{"compound": "GaMoF6", "space_group": "R-3", "method": "r²SCAN+U", "ρ [g/cm³]": 4.56, "energy relative to competing phases [meV atom⁻¹]": -5}
{"compound": "spinel Y2MgS4", "method": "r²SCAN+rVV10", "ρ [g/cm³]": 3.20, "energy relative to competing phases [meV atom⁻¹]": 26, "E_coh per atom [eV per atom]": 5.45, "experiment": "Y2MgS4 (α, Yb3S4 type, Pnma): density 3.62 g/cm³ (low-temperature modification, direct density measurement)"}
{"compound": "HfZrCN", "space_group": "R3m", "method": "r2SCAN", "formation energy [eV per atom]": -1.54}
{"compound": "Y4ZrN5", "space_group": "I4/m", "method": "r2SCAN", "bulk modulus K [GPa]": 187}
{"compound": "C2S7Cl6", "space_group": "P-1", "method": "DD-r²SCANH", "theoretical energy band gap [eV]": 5.17}
{"compound": "ordered ZnSe0.75S0.25", "space_group": "I-42m", "method": "r2SCAN", "total magnetic moment per atom [Bohr magnetons per atom]": 0.00}
{"compound": "Ni4AlGe3", "space_group": "R3", "method": "r2SCAN", "formation energy [eV per atom]": -0.25}
{"compound": "SrCa(CO3)2", "space_group": "Pmc21", "method": "r²SCAN+rVV10", "G-modulus [GPa]": 30, "Young's modulus (Y) [GPa]": 80}
{"compound": "Ba3Si6O12N2", "space_group": "P-3", "method": "r²SCAN+rVV10", "bulk modulus K [GPa]": 82}
{"compound": "Sr2Fe2Sn2N", "space_group": "C2/m", "method": "r2SCAN", "ρ [g/cm³]": 5.70, "energy relative to competing phases [meV atom⁻¹]": 69, "E_coh per atom [eV per atom]": 3.93, "density of states at the Fermi energy [per eV per atom]": 0.36}
{"compound": "thorium oxide telluride", "space_group": "P4/nmm", "method": "r2SCAN", "ρ [g/cm³]": 8.52, "energy relative to competing phases [meV atom⁻¹]": -92, "E_coh per atom [eV per atom]": 6.57, "experiment": "density 9.72 g/cm³ (PbFCl type, X-ray density, X-ray diffraction)"}
{"compound": "Rb2MoS4", "space_group": "Pnma", "method": "r²SCAN+rVV10", "mean atomic volume [Å³ per atom]": 29.5, "experiment": "volume 30.18 Å³/atom (293 K, diffraction)"}
{"compound": "ZrFe4Al", "space_group": "F-43m", "method": "r2SCAN", "ρ [g/cm³]": 6.96, "energy relative to competing phases [meV atom⁻¹]": 38, "E_coh per atom [eV per atom]": 4.84, "density of states at the Fermi energy [per eV per atom]": 0.72}
{"compound": "α-aluminum(III) oxide", "method": "r2SCAN", "formation energy [eV per atom]": -3.33, "experiment": "formation enthalpy -1675.7 kJ/mol (rhombohedral, 298 K)"}
{"compound": "dilead trioxide", "space_group": "P21/c", "method": "r2SCAN", "ρ [g/cm³]": 9.80, "energy relative to competing phases [meV atom⁻¹]": 6, "E_coh per atom [eV per atom]": 3.90, "experiment": "density 10.05 g/cm³ (monoclinic)"}
{"compound": "NaSrBr3(10-17) slab", "space_group": "R-3", "method": "r2SCAN", "specific surface energy [J/m^2]": 0.18}